1. TiSSe, free-standing 2D crystal, +3% uniaxial strain in its plane, at right angles to a shortest lattice vector: RPBE vacuum work function 5.34 eV
2. Mg2Zn3O5 [Cm, monoclinic], +1.5% uniaxial strain along [100]: rigid-ion Morse (force field) E(ε) − E(0) 1.164 meV atom⁻¹, uniaxial stress (tension positive) 2.118 GPa
3. RuCoNiSi6 [P3m1, trigonal], +0.5% biaxial strain in the (10-10) plane: PET-OMat-S (machine-learned potential) E(ε) − E(0) 0.362 meV atom⁻¹, mean in-plane stress (negative in compression) 0.835 GPa
4. TaNb3P4 [C2, monoclinic], +1.5% biaxial strain in the (001) plane: PBEsol lattice constant a 4.763 Å, unit-cell edge length b 11.45 Å, length of lattice vector c 4.663 Å, D_calc 7.620 g/cm³, mean NN distance 2.517 Å, shortest Nb–neighbor distance in the first coordination shell 2.517 Å
5. TaNbCo4 [R-3m, rhombohedral], +4.5% biaxial strain in the (0001) plane: AM05 DOS near E_F (about ±0.4 eV) 1.555 states/eV per atom, degree of spin polarisation around E_F -12.68 %, maximum atom-resolved spin moment 0.754 μ_B
6. TaNbCo6 [P4/mmm, tetragonal]: PBE atomic volume 12.0 Å3/atom
7. ZrNb2MoN4 [P2/m], +1.6% uniaxial strain along [010]: PBEsol first-shell N bond distance (max.) 2.277 Å, mean ε_trans -0.415 %
8. Sn3S5Se [P3m1, trigonal], -2.25% biaxial strain in the (0001) plane, other dimensions held: PBE0@PBE calculated bandgap 1.96 eV
9. LaSr4 [R-3m, rhombohedral]: PET-OMAD-S (machine-learned potential) (remark: without LO-TO splitting) highest optical phonon frequency at Γ 95 cm-1
10. SrAl2Si2 [P-3m1, trigonal]: PBEsol DOS near E_F (about ±0.2 eV) 0.149 states/eV per atom
11. Nb2AsP [Pc, monoclinic], -2.25% biaxial strain in the (001) plane: PBE E(ε) − E(0) 18.35 meV atom⁻¹, mean in-plane stress (negative in compression) -7.715 GPa
12. PbTiO2S [Pmm2], at 6 GPa: PBEsol lattice constant a 3.825 Å, unit-cell edge length b 4.767 Å, length of lattice vector c 4.021 Å, D_calc 7.227 g/cm³, mean NN distance 2.121 Å, shortest Ti–neighbor distance in the first coordination shell 1.778 Å
13. Pb2FeNbO6 [Amm2, orthorhombic]: rSCAN calculated bandgap 0.00 eV; vs measured: PbFe0.5Nb0.5O3 (perovskite, Cm): band gap 2.67 eV (ceramic)
14. Mg2ZrSiO6 [Pmm2, orthorhombic], on the lattice of Mg2ZrTiO6: HSEsol calculated bandgap 4.09 eV
15. SiO2 [Ima2, orthorhombic]: revPBE+D3 (remark: doubtful: it relaxed to a cell whose proportions differ from the given one's by over 8%) atomic volume 16.7 Å3/atom; vs measured: SiO2 (P3221): volume 13.03 Å³/atom (diffraction)
16. KNbO2S [P4mm]: PBE ΔH_f -1.99 eV/atom
17. FePdAgIn [F-43m]: PBE atomic volume 16.7 Å3/atom
18. KAgIn2S4 [I-4, tetragonal], on the lattice of KAgIn2Se4: PBE mean NN distance 2.678 Å, mean bond length between the S site and its 3 nearest neighbours 2.667 Å
19. SrBaHf2O6 [P4/mmm, tetragonal]: PBEsol+U (remark: doubtful) direction-averaged hole mass m_h (harmonic mean) 1.231 m_0
20. Fe2PBr [R-3m, rhombohedral]: PBE atomic volume 15.4 Å3/atom
21. LaRu2P2 [I4/mmm, tetragonal]: revTPSS DOS near E_F (about ±0.2 eV) 0.470 states/eV per atom
22. WMoSe2Te2 [P-6m2, hexagonal]: PBE+D3(BJ) electron effective mass m* 0.70 m_0
23. B6N5As [Cm]: PBEsol atomic volume 7.0 Å3/atom
24. WSnS3Se [P3m1]: PBE+D3(BJ) lattice constant a 3.356 Å, length of lattice vector c 12.46 Å, D_calc 6.528 g/cm³, mean NN distance 2.530 Å, shortest W–neighbor distance in the first coordination shell 2.454 Å, first-shell W bond distance (max.) 2.456 Å
25. Cu8S5Se3 [P3m1, trigonal]: PET-OMat-S (machine-learned potential) atomic volume 18.7 Å3/atom
26. Hg4ZnSe5 [R3m], -2% uniaxial strain along [0001]: MACE-MPA-0 (machine-learned potential) atomic volume 29.3 Å3/atom
27. Ga2SeS [P6_3mc, hexagonal], -1% uniaxial strain along [1-100]: PBEsol+D3 direction-averaged hole mass m_h (harmonic mean) 0.295 m_0, E(ε) − E(0) 0.756 meV atom⁻¹, uniaxial stress (tension positive) -0.971 GPa
28. WSeTe [P63mc]: GW (G0W0@PBE) calculated bandgap 0.92 eV
29. WMoSe6 [P4/mmm, tetragonal]: PBE ΔH_f 0.17 eV/atom
30. CsCuZrN2 [P-4m2, tetragonal]: PET-MAD-S 1.6 (machine-learned potential) (remark: without LO-TO splitting) highest optical phonon frequency at Γ 532 cm-1
31. Sr2SnTiO6 [P4mm, tetragonal]: PBE (remark: without LO-TO splitting) highest optical phonon frequency at Γ 764 cm-1
32. Ca3Zr3In2C2 [P-4m2, tetragonal]: PBEsol calculated bandgap 0.00 eV